Formula  Space group  System  Functional  Remark  Result  measured
LiPbSi  P63/mmc  -  DFT-r2SCAN  -  wavenumber of the lowest-lying optical phonon at the Brillouin zone centre (negative if imaginary) 48.37 cm⁻¹  -
Ga3AlAs4  Pm  +2% biaxial strain in the (001) plane  DFT-PBEsol  doubtful  m_e* 0.08 m_e  -
theta-tantalum nitride  P-6m2, no. 187  -  WC  -  electronic density of states at the Fermi level N(E_F) 0.034 states/eV per atom  -
trigonal W3MoSSe7  P3m1, no. 156  +2% biaxial strain parallel to (0001)  optB88-vdW  -  m_e* 0.47 m_e  -
rhombohedral ZrTaC2  R-3m, no. 166  -  DFT-r2SCAN  -  near-Fermi-level density of states (DOS, window half-width ≈ 0.2 eV) 0.270 states/eV per atom; mean Fermi velocity ⟨v_F⟩ 7.680 10⁵ m/s  -
fcc nickel  -  -  DFT (LDA)  -  elastic-constant Debye temperature T_D 528.2 K  Debye temperature 450 K (low-temperature value)
Y3Sc2InN6  P3m1  -  PET-MAD-S 1.6 (machine-learned potential)  -  bulk elastic modulus 165 GPa  -
Zn6SeTe5  Cmmm  -  PET-MAD-S 1.6 (machine-learned potential)  -  V/N 22.8 Å^3/atom  -
B2 ZrRu  Pm-3m  -  RPBE  -  V/N 17.7 Å^3/atom  volume 17.21 Å³/atom (diffraction)
monoclinic Rb3CoO3  P21/c, no. 14  -  DFT-r2SCAN  -  net magnetic moment μ 0.00 μ_B/atom  -
monoclinic Al2PAs  Cm, no. 8  1.5 GPa  DFT-PBEsol  -  theoretical band gap E_g 1.29 eV  -
cubic Cs3YBr6  Fm-3m, no. 225  6 GPa  rSCAN  -  theoretical band gap E_g 4.87 eV  -
orthorhombic hafnium silicate  Fmmm, no. 69  -  DFT (LDA)  -  m_e* 1.14 m_e  -
Co2Ni3Si10  I4/mmm  -1.5% biaxial strain in the (001) plane  DFT-PBEsol  -  V/N 12.5 Å^3/atom  -
orthorhombic Sc3InAl2N6  Amm2, no. 38  -  PET-MAD-S 1.6 (machine-learned potential)  -  V/N 12.4 Å^3/atom  -
orthorhombic InGaP2  Aem2, no. 39  -  PET-OMAD-S+D3(BJ) (machine-learned potential)  -  energy per atom referenced to the Pmn21 atomic arrangement -3.569 meV per atom  -